compound, space group, system, method, remark, top zone-centre optical mode [cm-1], measured
Ta2AgAl5, P4/mmm, -, SevenNet-0 (machine-learned potential), without LO-TO splitting, 295, -
Sc2IrNi3, R-3m, -, SevenNet-0 (machine-learned potential), without LO-TO splitting, 307, -
Al2In2PAsSb2, Fmm2, +2% axial strain along [100] at fixed cross-section, GGA-PBEsol, without LO-TO splitting, 343, -
RhCuAg4, Pmmm, -, SevenNet-0 (machine-learned potential), without LO-TO splitting, 180, -
In4GaAs2Sb3, R3m, -, PET-OMat-S (machine-learned potential), without LO-TO splitting, 202, -
Nb3Ta2Mo, Amm2, -, GGA-PBEsol, without LO-TO splitting, 214, -
NaCaCdSb, F-43m, -, GGA-PBEsol, without LO-TO splitting, 166, -
GdVO4 (gadolinium orthovanadate), I41/a, -, GGA-PBEsol, without LO-TO splitting, 830, highest zone-centre phonon 830 cm⁻¹ (Raman)
AgSn2, Fm-3m, -, PBEsol+D3(BJ), without LO-TO splitting, 131, -
BeZn2S3, Imm2, -, r²SCAN, without LO-TO splitting, 535, -
VMoP2, P-3m1, -, GGA-PBEsol, without LO-TO splitting, 451, -
V2FePd5, I4/mmm, -, SevenNet-0 (machine-learned potential), without LO-TO splitting, 230, -
Zr2CoNi, P21/m, +0.5% isotropic strain within the (001) plane, r²SCAN, without LO-TO splitting, 218, -
Hf2MoRu, P4/mmm, -, r²SCAN, without LO-TO splitting, 218, -
ScGaN2, R-3m, -2% uniaxial strain along [0001], r²SCAN, without LO-TO splitting, 667, -
Cd5OS4, I-4m2, -, r²SCAN, without LO-TO splitting, 369, -
RbAcSe2, P63/mmc, -, SevenNet-0 (machine-learned potential), without LO-TO splitting, 159, -
Mg2LaTaO6, R-3, -, HSE, without LO-TO splitting, 786, -
Mo3Rh2Ni, P-6m2, -, GGA-PBEsol, without LO-TO splitting, 246, -
HfTi3N2, Imma, -, MACE-MPA-0 (machine-learned potential), without LO-TO splitting, 600, -
CrB-type SrSi, Cmcm, -, HSE, without LO-TO splitting, 353, -
Cd3HgTe4, R3m, pressurized to 0.5 GPa, Stillinger-Weber (force field), without LO-TO splitting, 204, -
Ga3AlN3Sb, Cm, -1.2% isotropic strain within the (001) plane, GGA-PBEsol, without LO-TO splitting, 603, -
LuAgSe2, P2/m, -, GGA-PBEsol, without LO-TO splitting, 202, -